| Formula | Space group | Method | Remark | Result | measured |
|---|---|---|---|---|---|
| antifluorite Li2Se | Fm-3m | HSEsol | - | calculated E_g 3.69 eV | - |
| C15 GdRh2 | - | DFT-r2SCAN | - | lattice parameter a 7.523 angstrom | a = 7.514 Å (C15 Cu2Mg type) |
| L21 Ni2HfGa | - | vdW-DF-cx | - | enthalpy of formation -0.58 eV/atom | - |
| USi2 | I41/amd | rVV10 | - | spin moment per U atom 1.71 Bohr magnetons | - |
| YAG (Y3Al5O12) | - | HSE06+D3 | - | second-order elastic constant C33 351 GPa; second-order elastic constant C44 118 GPa; second-order elastic constant C66 118 GPa | C44 = 115 GPa (cubic) |
| marcasite-type OsP2 | Pnnm | r²SCAN, corrected for spin-orbit coupling | - | enthalpy of formation -0.59 eV/atom | formation enthalpy = -31.5 kcal/mol (298 K) |
| Mn4 Nb2 O9 | P-3c1 | BLYP | - | spin moment per Mn atom 4.00 Bohr magnetons | ordered moment = 5 μB (trigonal, for Mn, 4.2 K) |
| CaV2O6 | C2/m | RPBE | it relaxed far from the starting structure | ε_∞ 3.66 | - |
| KLuW2O8 | C2/c | rVV10 | - | V/N 13.2 Å³/atom | volume = 12.85 Å³/atom (293 K, diffraction) |
| C40 CrSi2 | P6222 | LAK | - | enthalpy of formation -0.08 eV/atom | formation enthalpy = -100.5 kJ/mol, or -0.3472 eV/atom (hexagonal, 298 K) |
| Cu1 P2 | P21/c | RPBE | - | lattice parameter a 5.864 angstrom; lattice parameter b 4.877 angstrom; c 7.623 angstrom; angle β between lattice vectors a and c 112.53 ° | a = 5.8, b = 4.806, c = 7.526 Å (X-ray diffraction, on the paper's own axes) |
| cubic perovskite KMnF3 | Pm-3m | r²SCAN+U | - | second-order elastic constant C33 128 GPa; second-order elastic constant C44 25.0 GPa; second-order elastic constant C66 25.0 GPa | C44 = 27.27 GPa (perovskite, 293 K, sound velocity) |
| α-quartz GeO2 | P3121 | r²SCAN0 | - | calculated direct gap E_g^dir 6.95 eV | band gap = 6.6 eV (hexagonal, quartz type) |
| marcasite-type RuP2 | - | r²SCAN-L | - | enthalpy of formation -0.61 eV/atom | - |
| Ca3 O6 W1 | P21/c | AM05 | - | calculated direct gap E_g^dir 3.43 eV | - |
| L12 TaRh3 | - | DFT-HSE06 | - | V/N 14.2 Å³/atom | volume = 14.38 Å³/atom (diffraction) |
| Au2 Y1 | I4/mmm | BLYP | - | V/N 22.7 Å³/atom | - |
| Ir1 O2 | P42/mnm | LAK | - | enthalpy of formation -1.07 eV/atom | formation enthalpy = -242.7 kJ/mol, or -0.8385 eV/atom (298.15 K) |
| orthorhombic GdFeO3 | - | PBEsol, harmonic, on the crystal relaxed again in that | - | ω_max(Γ) with LO-TO splitting 558 1/cm | - |
| ScAg2 | I4/mmm | PBE0 | - | enthalpy of formation -0.30 eV/atom | - |
| HoN | Fm-3m | revPBE+D3 | 4f levels left out | calculated E_g 0.06 eV | HoN (Fm-3m): smallest direct gap = 1.48 eV (film, optical spectroscopy) |
| La2 S3 | Pnma | r²SCAN0 | - | Debye characteristic temperature 310 K | Debye temperature = 317 K (α) |
| monoclinic La2Ti2O7 | - | r²SCAN+D3 | - | V/N 12.6 Å³/atom | volume = 12.65 Å³/atom (diffraction) |
| Be4B | P4/nmm | vdW-DF-cx | - | aggregate shear modulus 146 GPa; polycrystalline elastic modulus E 320 GPa; Poisson coefficient ν in the isotropic approximation 0.0959; second-order elastic constant C11 355 GPa; second-order elastic constant C12 -14.0 GPa; second-order elastic constant C13 51.1 GPa | shear modulus = 135 GPa (ceramic, contains BeO and BeB2 impurities, some porosity), Poisson's ratio = 0.094 (ceramic, 1.5% voids) |
| As1 Nb2 Rb3 Se11 | Cc | BEEF-vdW | - | lattice parameter a 15.524 angstrom; lattice parameter b 13.868 angstrom; c 10.326 angstrom; angle β between lattice vectors a and c 98.49 ° | - |
| rock-salt SrSe | - | revPBE+D3 | - | TO phonon wavenumber at the Brillouin zone centre 141 1/cm | zone-centre TO phonon = 141 cm⁻¹ |
| Nb3Br8 | R-3m | PBE0 | - | lattice parameter a 7.100 angstrom; c 43.844 angstrom | a = 7.08, c = 38.975 Å (diffraction) |
| Ba1 Na1 O9 P3 | P212121 | HSE06+D3 | - | calculated E_g 7.63 eV | - |
| B1 BaO | - | DFT-r2SCAN | - | ε_∞ 3.88 | electronic permittivity = 3.8 (rock-salt) |
| cubic SrTiO3 | - | revTPSS | - | enthalpy of formation -3.23 eV/atom | formation enthalpy = -3.4666 eV/atom (298 K) |
| spinel CdSc2S4 | - | r²SCAN+rVV10 | - | calculated E_g 1.33 eV | band gap = 2.3 eV (spinel) |
| Cs2HgSe2 | Pbam | r²SCAN0 | - | lattice parameter a 8.299 angstrom; lattice parameter b 10.474 angstrom; c 4.781 angstrom | a = 8.185, b = 10.33, c = 4.711 Å (single crystal, 100 K, single-crystal X-ray diffraction, on the paper's own axes) |